Computed values

| Crystal | Space group | System | Theory | Remark | Result | experiment |
|---|---|---|---|---|---|---|
| MgAgAl | Pnma | - | r2SCAN | - | density 4.82 g/cm^3; E$_{compound}$ − E$_{competing}$ phases 22 meV/atom; cohesion energy 2.85 eV/atom; total DOS at the Fermi energy 0.29 per eV per atom | - |
| Na2TaNbO6 | R3 | - | r²SCAN with spin-orbit coupling | - | r²SCAN band gap including spin–orbit coupling 4.77 eV | - |
| monoclinic VTi$_2$CaNaSiO$_{10}$ | C2 | - | r2SCAN | - | average volume per atom 11.9 Å3/atom | - |
| monoclinic SnTiZr$_2$O$_8$ | P2 | - | HSE06 | - | theoretical energy band gap 4.67 eV | - |
| WMoSe4 | P-6m2 | - | DD-RSH-CAM with spin-orbit coupling | - | theoretical energy band gap 1.44 eV | Mo0.5W0.5Se2 (monolayer, P63/mmc): optical gap 1.63 eV (monolayer, 12 K, photoluminescence) |
| orthorhombic Th$_2$AsPo$_5$ | Amm2 | - | r²SCAN+rVV10 | - | density 10.00 g/cm^3; cohesion energy 4.31 eV/atom; total DOS at the Fermi energy 0.222 per eV per atom | - |
| cubic AuLi$_2$Sb | F$\bar{4}$3m | compare: mixture | PBEsol against the same mixture | - | PBEsol energy relative to the mixture of competing phases -22 meV/atom | - |
| orthorhombic CsTlN$_2$O$_6$ | Pmm2 | - | r2SCAN | - | average volume per atom 16.6 Å3/atom | - |
| BaAs3 | C2/m | - | r²SCAN+rVV10 | - | bandwidth of hyperbolic dispersion 0.00 eV; chroma C* 2; L* colour parameter 69; CIELAB a* -2; b* component in CIE L*a*b* color space 1; solar absorptance of a flat surface 64 % | - |
| monoclinic SbAsOSe$_2$ | P2$_1$/c | - | r²SCAN+D4, averaged at 300 K | - | direction-averaged hole mass 0.92 m_e | - |
| Li2TiS3 | C2/c | - | r2SCAN | - | magnetization M 0.00 μ_B/atom | - |
| monoclinic PbS | C2/m | - | r2SCAN | - | theoretical min. direct gap 1.04 eV | PbS (rocksalt, Fm-3m): smallest direct gap 0.41 eV (300 K) |
| hexagonal Rh$_4$YB | P6/mmm | - | r2SCAN | - | average volume per atom 15.0 Å3/atom | - |
| LaLu2Ag | P4/mmm | - | r2SCAN | - | formation energy -0.09 eV/atom | - |
| LiSr2Bi | Fm-3m | - | HSE06 | - | theoretical energy band gap 0.00 eV | - |
| triclinic HgZn$_2$P$_2$O$_8$ | P$\bar{1}$ | - | HSE06 | - | theoretical min. direct gap 4.95 eV; theoretical E$_g$^SOC 4.72 eV | - |
| rhombohedral TaScC$_2$ | R$\bar{3}$m | - | r2SCAN | - | average volume per atom 11.7 Å3/atom | - |
| LiN | I-4m2 | - | r2SCAN | - | density 1.94 g/cm^3; E$_{compound}$ − E$_{competing}$ phases 15 meV/atom; total DOS at the Fermi energy 0.19 per eV per atom | - |
| hexagonal ZnCuSr$_2$Si$_2$ | P$\bar{6}$m2 | - | r2SCAN | - | density 4.29 g/cm^3; E$_{compound}$ − E$_{competing}$ phases 6 meV/atom; total DOS at the Fermi energy 0.23 per eV per atom | - |
| monoclinic NbTaLiS$_4$ | P2/m | - | LDA | - | density 5.76 g/cm^3; total DOS at the Fermi energy 0.42 per eV per atom | - |
| FeHfTe | F-43m | temperature: 300 | r2SCAN | - | lattice contribution to the c-axis thermal conductivity at 300 K from Boltzmann transport theory at the r2SCAN level 22.19 W/mK | - |
| triclinic MoTiHg$_3$O$_2$F$_8$ | P$\bar{1}$ | - | r²SCAN with independent particles and HSE06's gap | - | ε$_∞$ (IPA) 4.03; reciprocal dispersive power 7.3; polarization anisotropy of the absorption onset 0.08 eV; theoretical maximum solar cell efficiency for a film 500 nm thick 2.6 %; α(589 nm) 0.00 per μm | - |
| rhombohedral TaS$_2$ | R3m | - | r²SCAN, for the best-conducting or the mean polarisation | above a zero of ε1 at 2.15 eV that is too damped to count | lowest plasmon energy for the electric field along the most conductive direction or averaged over directions 22.13 eV | - |
| orthorhombic Na$_5$PS$_4$Cl$_2$ | Amm2 | - | DD-RSH-CAM | - | theoretical energy band gap 5.53 eV | - |